m-hafnium oxide by r2SCAN, Reuss's bound at 300 K → Reuss bulk modulus KR at 300 K (r2SCAN) 200.7 GPa [measured: bulk modulus = 195 GPa (X-ray diffraction under pressure)]
Ag2CuGaO4 in P2/m by r2SCAN+U → maximum atomic magnetic moment μ_max 0.94 Bohr magnetons, spontaneous magnetization 0.00 T, energy by which FM order is favored over the best competing order -34 meV per magnetic atom
orthorhombic Li3Ba3Ag2 in Cmcm by r2SCAN+rVV10 → volume per atom 32.8 Å^3/atom
monoclinic La3Ir2O in C2/c by DFT-r2SCAN → ρ 9.51 g/cm3, decomposition energy ΔEd (compound minus competing phases) 104 meV/atom, energy of cohesion 6.29 eV/atom, DOS at the Fermi level 0.43 per eV per atom
CaMg4Au2 in P42/mnm by r2SCAN, from the optical spectrum → conduction-electron plasma energy 5.03 eV
orthorhombic CuTiVS4 in Pmma by DFT-r2SCAN → ρ 3.94 g/cm3, decomposition energy ΔEd (compound minus competing phases) -5 meV/atom, energy of cohesion 4.78 eV/atom, DOS at the Fermi level 0.26 per eV per atom
tetragonal Pb2ZrTiO6 (PZT 50/50) in I4mm by r2SCANh → formation energy from the elements -2.62 eV/atom
TaW in Cmmm by DFT-r2SCAN → calculated bandgap energy 0.00 eV
tetragonal CuZn2AlSe4 in I-42m by DFT-HSE06 → calculated smallest direct gap 2.30 eV, calculated SOC-corrected band gap 2.23 eV
triclinic Al2Te2O5(TeO3)2 in P1 by DFT-HSE06 → magnetic moment per atom 0.00 μB per atom
LiBO2 in I-42d by DFT-r2SCAN → highest principal lattice thermal conductivity (LTC) at 300 K from an r2SCAN phonon BTE calculation 37.86 W/mK
orthorhombic BiMn2O5 in Pbam by DFT-r2SCAN → maximum atomic magnetic moment μ_max 3.18 Bohr magnetons, spontaneous magnetization 0.00 T, energy by which FM order is favored over the best competing order -25 meV per magnetic atom